Calculated properties

Q: What does LAK give for In2Al3As5 in R3m (+2% biaxial strain in the (0001) plane)?
A: The calculated smallest direct gap is 1.158 eV.

Q: What does HSE06@PBE give for cubic Mg4O8SiSn in #216?
A: The calculated smallest direct gap is 4.982 eV.

Q: What does PBEsol+U give for orthorhombic CuGaO2 in #36 (remark: doubtful: the gap is so narrow that the bands may be crossed or inverted)?
A: The calculated smallest direct gap is 0.113 eV.
Experiment gives CuGaO2 (Pna21) a band gap of 1.47 eV (powder, diffuse reflectance absorption edge).

Q: What does DFT-PBEsol give for rhombohedral S7SeSn4 in #160 (+3.6% (0001) biaxial strain, out-of-plane dimension fixed)?
A: The calculated smallest direct gap is 0.796 eV.

Task: estimate the HSE06@PBE result for trigonal GaIn3Se4 in #156.
Answer: calculated smallest direct gap 0.922 eV

Task: estimate the DFT-PBE result for trigonal SeTe3W2 in #156.
Answer: calculated smallest direct gap 0.528 eV

Q: What does PBE0 give for hexagonal Ge3N8Si3 in #174?
A: The calculated smallest direct gap is 5.424 eV.

Q: What does GW (G0W0@LDA) give for tetragonal BaO3Ti?
A: The calculated smallest direct gap is 3.815 eV.
When BaO3Ti (P4mm) is measured, the smallest direct gap is 3.13 eV (tetragonal, single crystal, 298 K, from k^2 extrapolation, optical absorption edge).

Task: estimate the DFT-PBEsol result for GeSi3 in P3m1.
Answer: calculated smallest direct gap 0.629 eV

Task: estimate the PBE0@PBE result for trigonal Ga4S3Se in #156 (+1.5% (0001) biaxial strain, out-of-plane dimension fixed).
Answer: calculated smallest direct gap 2.534 eV

Q: What does HSE06@PBE give for tetragonal CdGa2Te4 in #82 (same cell size and shape as CdIn2Te4)?
A: The calculated smallest direct gap is 1.358 eV.

Q: What does PBE0 give for cubic perovskite O3PbTi?
A: The calculated smallest direct gap is 3.427 eV.

Task: estimate the GLLB-SC result for an isolated sheet of GeSe (biaxial strain ε_∥ = +2%).
Answer: calculated smallest direct gap 2.142 eV

Task: estimate the GLLB-SC result for monoclinic SSeSn in #9 (-1.6% [010] uniaxial strain).
Answer: calculated smallest direct gap 2.846 eV

Q: What does HSE06@PBE give for monoclinic InPS2Te2 in #5 (-3% (001) biaxial strain, out-of-plane dimension fixed) (remark: doubtful: the step to a band edge, which was taken from another method's bands, may not hold here)?
A: The calculated smallest direct gap is 0.899 eV.

Task: estimate the DFT-r2SCAN result for h-BN (-2.25% (0001) biaxial strain, out-of-plane dimension fixed).
Answer: calculated smallest direct gap 4.340 eV
In experiments on BN (hexagonal (h-BN), P63/mmc), the smallest direct gap is 6.4 eV (film, 300 K, photocurrent spectroscopy).

Task: estimate the vdW-DF-cx result for trigonal AlGa5N6 in #156.
Answer: calculated smallest direct gap 2.148 eV

Task: estimate the WC result for monoclinic AlAs2CuP2 in #5.
Answer: calculated smallest direct gap 1.117 eV

Task: estimate the DFT-PBE result for orthorhombic O4ScTa in #36.
Answer: calculated smallest direct gap 3.459 eV

Q: What does r²SCAN+rVV10 give for orthorhombic Hf2O8SiZr in #38?
A: The calculated smallest direct gap is 4.050 eV.

Q: What does DFT-HSE06 give for rhombohedral BaF4Hg in #166?
A: The calculated smallest direct gap is 4.399 eV.

Task: estimate the DFT-HSE06 result for trigonal CdMgSTe in #156.
Answer: calculated smallest direct gap 1.547 eV

Task: estimate the GW (G0W0@PBE) result for trigonal Cu2InO4Sc in #164 ((0001)-plane biaxial strain: -1%).
Answer: calculated smallest direct gap 2.279 eV

Task: estimate the r²SCAN+D3(BJ) result for K4LiAlF8 in C2/m.
Answer: calculated smallest direct gap 6.481 eV

Q: What does HSE06@PBE give for HfF2I2 in Cmmm (at 1.5 GPa)?
A: The calculated smallest direct gap is 2.866 eV.

Task: estimate the DFT-PBE result for hexagonal LuO6Sc2Y in #187 (same cell size and shape as LaYSc2O6).
Answer: calculated smallest direct gap 3.062 eV

Q: What does GW (G0W0@PBEsol) give for 4H-CSi (at 10 GPa)?
A: The calculated smallest direct gap is 4.375 eV.
Experiment gives CSi (cubic, F-43m) at ambient pressure a smallest direct gap of 6.0 eV (300 K).

Task: estimate the WC result for cubic Mg3Te4Zn in #215 (+2% (111) biaxial strain, out-of-plane dimension fixed).
Answer: calculated smallest direct gap 1.485 eV

Q: What does PBE0 give for Ag2S in Cmcm (-2.4% biaxial strain in the (100) plane)?
A: The calculated smallest direct gap is 2.421 eV.
Measurements on unstrained Ag2S (P21/c) find a band gap of 0.92 eV.

Task: estimate the revPBE result for trigonal CdHgS2 in #156.
Answer: calculated smallest direct gap 0.379 eV

Q: What does HSE06@PBE give for BaNCTeCl in P21/m (+2.4% biaxial strain in the (100) plane, other dimensions held)?
A: The calculated smallest direct gap is 3.734 eV.

Task: estimate the PW91 result for a sheet of SbGaSe2Te (+1% biaxial strain in its plane).
Answer: calculated smallest direct gap 0.795 eV